First-principles data

When BaSrCrRuO6 (F-43m) is calculated with PBE, the maximum local magnetic moment is 1.89 Bohr magnetons and the μ_0M_s is 0.00 T. We ran r2SCAN on NaAlThO4 (I4mm) and found that its magnetic moment per atom is 0.00 Bohr magnetons per atom. When Ba4Sr2Ta2O11 (Cm) is calculated with r2SCAN, the volume per atom is 17.2 A^3/atom. We ran GW (G₀W₀@r2SCAN) on NbI4Br (I4) (start: r²SCAN) and found that its calculated band gap is 1.97 eV. We ran r2SCAN+rVV10 on SbAsS3 (P2_1/c) and found that its volume per atom is 25.1 A^3/atom. When Cs4FeS2I2 (Immm) is calculated with a learned potential, Reuss's bound at 300 K, on a structure that the potential relaxed and DFT didn't, the bulk modulus in the Reuss approximation at 300 K computed with a machine-learned force field is 10.1 GPa. We ran r2SCAN+U on MnHfO3 (R-3) and found that its volume per atom is 12.2 A^3/atom. When FeCo2Be (Fm-3m) is calculated with PBEsol, the magnetic moment per atom is 1.08 Bohr magnetons per atom. When CeIr2Si (I4_1/amd) is calculated with PBE, the volume per atom is 18.5 A^3/atom. In experiments on it, the volume is 18.33 Å³/atom (293 K, diffraction). When RbOsO3 (R-3m) is calculated with r2SCAN, the maximum local magnetic moment is 1.07 Bohr magnetons, the μ_0M_s is 0.00 T and the FM stabilisation energy against the most favourable competing order is -165 meV per magnetic atom. When Na6FeCl8 (Fm-3m) is calculated with r2SCAN+rVV10, the volume per atom is 22.4 A^3/atom. We ran r2SCAN on Sr2Pt2Cd (Immm) and found that its heat of formation is -0.81 eV per atom. When hexagonal Laves phase ReBe2 is calculated with r2SCAN, the crystal density is 11.61 g/cc, the cohesive energy per atom is 5.45 eV per atom and the total DOS at the Fermi energy is 0.33 per eV per atom. When it is measured, the density is 11.632 g/cm³ (X-ray density). We ran r2SCAN on Hf8Pd11 (C2/m) and found that its energy relative to competing phases is 77 meV atom⁻¹ and its total DOS at the Fermi energy is 0.46 per eV per atom. We ran r2SCAN on Y6Co2Sn (Immm) and found that its magnetic moment per atom is 0.02 Bohr magnetons per atom. When Ni3HgSnS2 (R-3m) is calculated with r2SCAN, the calculated band gap is 0.00 eV.